Simulation summary

* orthorhombic Cd4 Mg1 Te7 Zn2 [Imm2], uniaxial strain ∥ [100]: +1%: HSE06 calculated smallest direct gap 1.792 eV
* V2Se3SH2 [Cm]: HSE06+D3 calculated band gap 1.58 eV
* orthorhombic Fe3 In3 Mn2 [Pmmm]: MACE-MPA-0 (machine-learned potential) lowest zone-center optical phonon frequency (negative if imaginary) 84.62 cm^-1
* Ge3Si4C3 [Cm], at 8 GPa: PBEsol mean atomic volume 13.1 Å3/atom
* tetragonal magnesium germanium arsenide [I-42d], external pressure of 2 GPa: DD-PBE0 calculated smallest direct gap 1.381 eV
* Ta8Re [I4/mmm]: MS-PBEl average DOS within approximately ±0.2 eV of the Fermi level 1.040 states/eV per atom
* Li4Sr4Bi3Sb [I4mm], +0.75% uniaxial strain along [100]: PET-OMAD-S (machine-learned potential) strain-induced change in total energy 0.295 meV/atom, applied uniaxial stress (σ > 0 for tension) 0.436 GPa
* orthorhombic Cu3 Mo4 [Fmmm]: MACE-MPA-0 (machine-learned potential) formation energy per atom 0.23 eV per atom
* LiSc2BiO6 [R3]: r²SCAN+rVV10+SOC mean atomic volume 11.8 Å3/atom
* rhombohedral Al1 Na1 S2 [R-3m]: PBEsol+U calculated smallest direct gap 1.115 eV
* cubic Se8 Zn9 [Fm-3m]: HSE06 calculated band gap 0.00 eV
* orthorhombic Si3 Ti2 V1 [Amm2], +0.5% biaxial strain parallel to (010): r2SCAN longest V–neighbour distance in the first coordination sphere 2.829 Å, ε<sub>⊥</sub> (normal to the (010) plane) -0.442 %
* monoclinic C<sub>2</sub>H<sub>8</sub>MgN<sub>2</sub>O<sub>4</sub>S<sub>2</sub> [P2<sub>1</sub>/c], external pressure of 8 GPa: r²SCAN+D3(BJ) (remark: doubtful) directional harmonic mean hole mass ⟨1/m<sub>h</sub>*⟩⁻¹ 3.369 mₑ
* CrRu2MgZn [Pmmn], +2.25% biaxial strain in the (100) plane: optB88-vdW average DOS within approximately ±0.4 eV of the Fermi level 0.809 states/eV per atom
* monoclinic Cu2 Mg1 S1 Se3 Si1 [Cm], +1.6% biaxial strain parallel to (001): SCAN+rVV10 directional harmonic mean hole mass ⟨1/m<sub>h</sub>*⟩⁻¹ 0.514 mₑ
* orthorhombic C1 Si5 [C222]: HSE06 calculated band gap 0.43 eV
* AuVO3 [R-3]: EV93 directional harmonic mean hole mass ⟨1/m<sub>h</sub>*⟩⁻¹ 1.653 mₑ, median energy of optical excitations 3.206 eV
* tetragonal Hg2 Pb3 S4 Se1 [I-4m2], lattice fixed to that of Cd<sub>3</sub>Hg<sub>2</sub>S<sub>4</sub>Se: HSE06 calculated smallest direct gap 1.183 eV
* CS2 [P63/mmc]: TM (remark: doubtful: it includes the strain energy of another functional's geometry) total energy with respect to the Pa-3 structure 1367 meV/atom
* Co3Pt2PdNi2 [Pmmm]: MS-B86bl optical reflectance for 589 nm light 69.07 %, n(589 nm) 2.634, optical constant k at λ = 589 nm 4.567, n(193 nm) 1.211, optical constant k at λ = 193 nm 1.633
* triclinic C<sub>4</sub>H<sub>12</sub>Br<sub>6</sub>O<sub>4</sub>Ta<sub>2</sub> [P-1], external pressure of 0.5 GPa: HSE12+SOC calculated smallest direct gap 3.938 eV
* rhombohedral Bi3 Ca1 Fe3 O12 Ti1 [R3], lattice fixed to that of SrBi<sub>3</sub>Fe<sub>3</sub>TiO<sub>12</sub>: r2SCAN maximum site-projected spin moment 4.022 Bohr magnetons
* tetragonal Cr1 O6 Sr2 Ta1 [P4/mcc]: HSE06 (remark: not the ground state; doubtful: it includes the strain energy of another functional's geometry) ΔE vs. I4/m order 36.08 meV/atom
* tetragonal In1 Pd7 [I4/mmm], external pressure of 7.5 GPa: r2SCAN relative volume change -3.800 %
* orthorhombic Ru1 Sb1 [Pnma], +1.6% biaxial strain parallel to (010): vdW-DF2 mean atomic volume 21.2 Å3/atom; vs observed: unstrained Ru1 Sb1 (Pnma): volume = 18.15 Å³/atom (diffraction)
* triclinic niobium trisulfide, +1.6% biaxial strain parallel to (001): HSE06+D3 calculated band gap 1.21 eV; vs observed: unstrained NbS3 (P-1): band gap = 1.0 eV (photoconduction edge)
* monoclinic K2 Li2 Mo1 O4 [C2/m]: HISS magnetic moment per atom 0.22 μB per atom
* monoclinic Al1 In5 Sb6 [Pm]: PET-MAD-S 1.6 (machine-learned potential) formation energy per atom -0.24 eV per atom
* C5H4N2O3S2 [P-1], at 1.5 GPa: rVV10 mean atomic volume 10.2 Å3/atom; vs observed: C5H4N2O3S2 (P-1) at ambient pressure: volume = 11.38 Å³/atom (293 K, diffraction)
* Ta2TiSi3C6 [P3m1], +1% biaxial strain in the (11-20) plane: HSEsol calculated band gap 0.00 eV
* awaruite (Ni<sub>3</sub>Fe), +1.5% biaxial strain parallel to (111): r2SCAN mean atomic volume 11.1 Å3/atom; vs observed: unstrained Ni3Fe (Pm-3m): volume = 11.14 Å³/atom (diffraction)
* tetragonal Mg4 Pt3 Zn1 [P4/mmm]: r2SCAN average DOS within approximately ±0.2 eV of the Fermi level 0.263 states/eV per atom